| compound | space group | theory | result |
|---|---|---|---|
| BiLaOSe2 | #164 | a Pourbaix diagram (r2SCAN+rVV10, with tabulated energies of ions and oxides) | largest share of its atoms other than O and H that dissolve or leave as gas at pH 7 from −0.7 to 0.7 V 75 %; volume of the solids with oxygen that it turns into where it is least stable at pH 7 from −0.7 to 0.7 V, over its own 0.0; largest driving force to decompose in water at pH 7 from −0.7 to 0.7 V 0.56 eV per atom |
| Cl8Cu2Na5 | #71 | r2SCAN+rVV10 | density 2.68 g/cm³; energy above competing phases 44 meV/atom; cohesive energy 3.26 eV/atom |